Simulation summary

We ran r2SCAN meta-GGA on In5Se8 (P-42m) and found that its bulk modulus B is 18 GPa. We ran r2SCAN meta-GGA on CaP (P6̄2m, #189) and found that its bulk modulus B is 56 GPa. When Ti3AlC (Pm-3m) is measured, the bulk modulus is 140.4 GPa (powder). We ran r2SCAN meta-GGA on Ti3AlC (Pm-3m) (no spin) and found that its bulk modulus B is 162 GPa. We ran r2SCAN meta-GGA on CaRhAl (Pnma, #62) and found that its bulk modulus B is 83 GPa. We ran r2SCAN meta-GGA on CuBSeS (Cc, #9) and found that its bulk modulus B is 109 GPa. When ScPtGe (Pnma) is calculated with r2SCAN meta-GGA, the bulk modulus B is 148 GPa. We ran r2SCAN meta-GGA on HfTaN₂ (Pbcm, #57) and found that its bulk modulus B is 312 GPa. We ran r2SCAN meta-GGA on CsGaS₂-mC16 and found that its bulk modulus B is 16 GPa. When Li₂HgSnTe₄ (I4̄2m, #121) is calculated with r2SCAN meta-GGA, the bulk modulus B is 27 GPa. When Y3ThMn4Si4 (P4mm) is calculated with r2SCAN meta-GGA, the bulk modulus B is 88 GPa. We ran r2SCAN meta-GGA on BaMnBiF (P4/nmm) and found that its bulk modulus B is 42 GPa. When BaHf(BO3)2 (R-3c) is calculated with GGA-PBEsol, the bulk modulus B is 99 GPa. When AgUF6 (P42/m) is calculated with r2SCAN+U, the bulk modulus B is 42 GPa. As measured, MoB2 (R-3m) has a bulk modulus of 314 GPa (powder, synchrotron XRD in diamond anvil cell to 24.1 GPa). When β-MoB2 (R-3m) is calculated with r2SCAN+rVV10, the bulk modulus B is 315 GPa. When YbSi₂ (P6/mmm, #191) is calculated with r2SCAN meta-GGA, the bulk modulus B is 80 GPa. We ran r2SCAN meta-GGA on Li₂Sr₃Nb₄O₁₃ (I4/mmm, #139) and found that its bulk modulus B is 133 GPa. When Li₃YIn₄ (R3̄m, #166) is calculated with r2SCAN meta-GGA, the bulk modulus B is 41 GPa. When TlAs (F4̄3m, #216) is calculated with r2SCAN meta-GGA, the bulk modulus B is 46 GPa. When Ag₂AlBS₄ (I4̄, #82) is calculated with r2SCAN meta-GGA, the bulk modulus B is 83 GPa. We ran r2SCAN meta-GGA on ScNb₂O₆ (P2₁/c, #14) and found that its bulk modulus B is 187 GPa. When Laves phase Ti₂Ni₃Si is calculated with r2SCAN meta-GGA, the bulk modulus B is 198 GPa. We ran r2SCAN meta-GGA on Ca₂PrRh (Pnma, #62) and found that its bulk modulus B is 33 GPa. We ran r2SCAN+rVV10 on Ba₄Bi₂O (I4mm, #107) and found that its bulk modulus B is 34 GPa. We ran r2SCAN meta-GGA on CeNi₄Zn₈ (I4/mmm, #139) and found that its bulk modulus B is 119 GPa. We ran r2SCAN meta-GGA on CdZnSeS (R3m, #160) and found that its bulk modulus B is 60 GPa. When Fe₃(P₂O₇)₂ (P2₁/c, #14) is calculated with r2SCAN+U, the bulk modulus B is 83 GPa. We ran r2SCAN meta-GGA on NaMn2Ge2 (I4/mmm) and found that its bulk modulus B is 54 GPa. We ran r2SCAN+rVV10 on SrAu₂SiSe₄ (I222, #23) and found that its bulk modulus B is 34 GPa. When Sm9Ga4 (I4/m) is calculated with r2SCAN meta-GGA, the bulk modulus B is 51 GPa. We ran r2SCAN meta-GGA on Hf3RhO (Cmcm) and found that its bulk modulus B is 181 GPa. We ran r2SCAN meta-GGA on AlTi₇N₈ (Fm3̄m, #225) and found that its bulk modulus B is 293 GPa. We ran r2SCAN meta-GGA on Al₂GeSe (I4̄2d, #122) and found that its bulk modulus B is 63 GPa.